ordered HgAs₀.₇₅P₁.₂₅ [P1] was studied in GGA-PBEsol (remark: doubtful), where its harmonic mean of the directional hole effective masses equals 0.487 m0.
Within DFT-LDA, ordered Fe₂Si₁.₅Ge₁.₅ [C222] (remark: doubtful: the gap is so narrow that the bands may be crossed or inverted) is found to have a computed bandgap energy of 0.14 eV.
HfCrRuAl [F4̄3m] ((111) plane strained biaxially by +2.4%) was studied in GGA-PBEsol, where its average volume per atom equals 15.6 Å^3/atom.
Within OFR2, CaMnF₆ [Fm3̄m] is found to have an average volume per atom of 16.4 Å^3/atom.
Within HSE, CoNi3Cu4 [Cmm2] (remark: doubtful: the cell isn't fully relaxed) is found to have a mean density of states in a window of roughly ±0.2 eV centred on EF of 0.255 states/eV per atom, an electron spin polarization in an energy window around EF of -10.24 % and a maximum spin magnetic moment on a single atom of 2.387 μ_B.
COSe [R3m] (with the lattice vectors of COS) was studied in HSE06+D3, where its C33 equals 43.35 GPa, its C44 equals 2.32 GPa and its Hill-averaged Poisson ratio equals 0.286.
Sc₄FeAl₃ [P4/mmm] (+2.4% (001) biaxial strain, out-of-plane dimension fixed) was studied in GGA-PBEsol (remark: doubtful), where its E_strained − E_unstrained equals 12.74 meV atom⁻¹.
PdTeO₃ [P2₁/m] was studied in rev-vdW-DF2 (remark: without LO-TO splitting), where its ω_max(Γ) equals 638 cm⁻¹.
Within HSE, Sr₂Ca₂Sb₂Se [I4/mmm] (with the lattice vectors of Sr₂Ca₂Sb₂S) is found to have a computed bandgap energy of 1.34 eV.
C₄H₆P₁₀ [P2₁/c] was studied in rVV10, where its average volume per atom equals 16.1 Å^3/atom.
C6H6O7 [P212121] (at 1 GPa) was studied in GW (G0W0 from r²SCAN), where its computed direct gap Eg,dir equals 7.981 eV.
ordered PbSe₀.₅S₀.₅ [P4̄m2] (with the lattice vectors of Hg₂SeS) was studied in HSE, where its computed bandgap energy equals 0.00 eV. Measurements on unstrained PbSe0.5S0.5 (alloy, Fm-3m) find a band gap of 0.33 eV (300 K).
sodium hydrosulfide [P2₁/m] (with the lattice vectors of NaHSe) was studied in DD-PBE0, where its computed direct gap Eg,dir equals 5.308 eV.
Within HSE, NbWMn₄ [P3̄m1] ((0001) plane strained biaxially by +2%) is found to have an E_strained − E_unstrained of 14.59 meV atom⁻¹ and a mean in-plane stress (negative in compression) of 9.365 GPa.
Pb₃AsClBr₂ [P4/mmm] was studied in WC, where its computed bandgap energy equals 0.00 eV.
Cu₂CdPbSeS₃ [P1] was studied in GGA-PBEsol, where its mean density of states in a window of roughly ±0.2 eV centred on EF equals 0.335 states/eV per atom.
Within PET-OMAD-S (machine-learned potential), Sc₂Ni₂Zn [Immm] ((010) plane strained biaxially by -1.5%) is found to have an E_strained − E_unstrained of 3.699 meV atom⁻¹ and a mean in-plane stress (negative in compression) of -2.593 GPa.
Within rMS-RPBEl, ordered Hf₀.₅Zr₁.₅SiC₃ [P3m1] is found to have a harmonic mean of the directional hole effective masses of 0.592 m0.
WAlO₄ [Cmmm] (ε_[010] = +1.5%, uniaxial) was studied in vdW-DF-cx, where its mean density of states in a window of roughly ±0.2 eV centred on EF equals 0.224 states/eV per atom.
Pb₄SnSe₂Te₃ [R3m] was studied in r²SCAN, where its harmonic mean of the directional hole effective masses equals 0.158 m0.
Li₇Al [P1̄] was studied in GGA-PBEsol, where its computed bandgap energy equals 0.00 eV.
Within DD-r²SCANH, C₆H₄BBrO₂ [C2/c] ((001) plane strained biaxially by -1.5%) is found to have a computed bandgap energy of 6.41 eV.
MgBeCd₂Te₄ [P3m1] (with the lattice vectors of MgBeZn₂Te₄) was studied in PET-MAD-S 1.6 (machine-learned potential), where its C44 equals 8.06 GPa, its Hill-averaged Poisson ratio equals 0.412, its polycrystalline P-wave velocity equals 3.756 km s⁻¹, its polycrystalline shear wave velocity equals 1.452 km s⁻¹ and its θD from the mean sound velocity equals 160.8 K.
Within CHGNet 0.3.0+D3(BJ) (machine-learned potential), Cs₂KSnOF₅ [I4mm] (ε_[110] = -2.4%, uniaxial) is found to have an E_strained − E_unstrained of 2.332 meV atom⁻¹ and a σ (uniaxial, tension positive) of -1.610 GPa.
Within SevenNet-0 (machine-learned potential), TaPd₇ [Fm3̄m] is found to have a lowest ω_opt(Γ) (< 0 if imaginary) of 61.44 cm⁻¹.
Within DFT-LDA, Ba₂Ir₃O₈ [C2/m] (remark: doubtful: it includes the strain energy of another functional's geometry) is found to have a formation enthalpy of -1.88 eV/atom.
Within r²SCAN, Co₂PtSiO₄ [Fmm2] is found to have a CBM effective mass of 2.01 m0.
Within r²SCAN, Ti₃MoAl₂ [Cmmm] is found to have an average volume per atom of 16.0 Å^3/atom.
TaMn₄PtC₂ [Immm] was studied in mBEEF (remark: doubtful: it includes the strain energy of another functional's geometry), where its formation enthalpy equals -0.06 eV/atom.
Within r²SCAN, L12 PdCu₃ [Pm3̄m] (ε_[001] = -2%, uniaxial) is found to have an average volume per atom of 12.4 Å^3/atom. Experiment gives unstrained PdCu3 (Pm-3m) a volume of 12.56 Å³/atom (diffraction).
Within HSE, CsZnP [P-6m2] is found to have an average volume per atom of 28.7 Å^3/atom.
Within Stillinger-Weber (force field), ordered Hg₀.₃₇₅Zn₀.₆₂₅S₀.₇₅Te₀.₂₅ [P3m1] (ε_[0001] = +1%, uniaxial) is found to have an average volume per atom of 24.0 Å^3/atom.